crystal, space group, case, method, remark, result, observed
GeO2, I41/amd, -, HSE06@PBE, -, computed Eg 4.15 eV, "GeO2 (rutile, P42/mnm): band gap = 4.6 eV (single crystal, spectroscopic ellipsometry)"
HfTi3O8, Cmmm, uniaxial [100] strain of +2%, r2SCAN, -, computed direct band gap 2.426 eV, -
BaRu2Sb2S, P4/mmm, -, PBEsol, -, density of states within about 0.2 eV of the Fermi energy 0.867 states/eV per atom; spin polarisation near the Fermi level -4.63 %; largest atomic spin magnetic moment 0.590 Bohr magnetons, -
Hf3Nb5C2N6, Amm2, -, LAK, -, computed Eg 0.00 eV, -
LaTiPb, P63/mmc, -, rev-vdW-DF2, doubtful: it includes the strain energy of another functional's geometry, formation energy from the elements -0.16 eV/atom, -
ScInYN3, P-3m1, -, PBE, -, mean atomic volume 13.1 Å³/atom, -
NbGe2, I4/mmm, -, PET-OMAD-S (machine-learned potential), -, lowest zone-centre optic mode frequency (negative when imaginary) 160.4 cm⁻¹, -
SiSn, P63mc, ε_biax = +1% in the (0001) plane, CHGNet 0.3.0 (machine-learned potential), -, mean atomic volume 28.0 Å³/atom, -
Sr2HfTiO6, Pmm2, +1.2% [001]/[010] shear strain, PBEsol, -, average nearest-neighbor distance 2.087 Å; shortest Sr nearest-neighbour distance 2.668 Å; distance from strontium to the furthest atom in its first coordination sphere 3.118 Å, -
GaB2P3, Cmc21, "+2.4% biaxial strain in the (100) plane, other dimensions held", PBE, -, strain energy per atom 16.15 meV per atom; half-trace of the in-plane stress tensor (compression negative) 7.171 GPa, -
face-centered cubic Co, -, -, LAK, -, density of states within about 0.2 eV of the Fermi energy 0.627 states/eV per atom; average band velocity magnitude at EF 5.371 10⁵ m/s; spin polarisation near the Fermi level -60.96 %; largest atomic spin magnetic moment 1.984 Bohr magnetons, "Co (cubic close-packed (fcc), nanocrystalline, Fm-3m): ordered moment = 1.8 μB (film, 21.6 nm, for Co, 300 K, SQUID magnetometry)"
CdPbSSe, R3m, -, SevenNet-0 (machine-learned potential), without LO-TO splitting, highest optical phonon frequency at Γ 207 cm⁻¹, -
6H-SiC, P63mc, "initial space group P63mc, form 2", GFN1-xTB (tight binding), -, ΔE relative to R3m 3.54 meV per atom, -
WTiC, R3m, -, LDA, -, computed Eg 0.00 eV, -
Mo2Se3Te, P3m1, -, LDA, -, electron effective mass m* 0.49 m_0, -
Fe3N, P6322, -, SevenNet-0 (machine-learned potential), -, mean atomic volume 10.1 Å³/atom, volume = 10.58 Å³/atom (diffraction)
Ga3Al3As2Sb4, Cm, ε_biax = -0.8% in the (100) plane, PBE, -, mh* (harmonic average over directions) 0.140 m_0, -
CdCrF4, I4/mcm, +1.5% [110]/[001] shear strain, LDA+U, -, computed Eg 1.12 eV, -
Sr2ScNbO6, Amm2, ε_biax = -1.5% in the (010) plane, PBEsol, -, unit-cell parameter a 7.943 Å; lattice parameter b 5.781 Å; length of lattice vector c 5.661 Å; ρ_calc 5.226 g/cc; average nearest-neighbor distance 2.086 Å; shortest O nearest-neighbour distance 1.908 Å, -
HfSn3O8, Pmmm, +2.25% shear strain between [100] and [001], PET-MAD-S 1.6 (machine-learned potential), -, strain energy per atom 1.776 meV per atom; shear stress 2.127 GPa, -
BaSrZrGeO6, F-43m, -, SCAN, doubtful: it includes the strain energy of another functional's geometry, formation energy from the elements -3.11 eV/atom, -
HfAuGa, P-6m2, ε_biax = +3% in the (0001) plane, PBEsol, -, density of states within about 0.2 eV of the Fermi energy 0.471 states/eV per atom, -
EuCu3Si7, R-3c, -, PBE+U, -, formation energy from the elements 0.05 eV/atom, -
BeF2, Fm-3m, -, PBEsol, -, ρ_calc 3.385 g/cc; average nearest-neighbor distance 1.957 Å; unit-cell parameter a 4.518 Å; shortest Be nearest-neighbor distance 1.957 Å, "BeF2 (amorphous, glass): density = 1.99 g/cm³"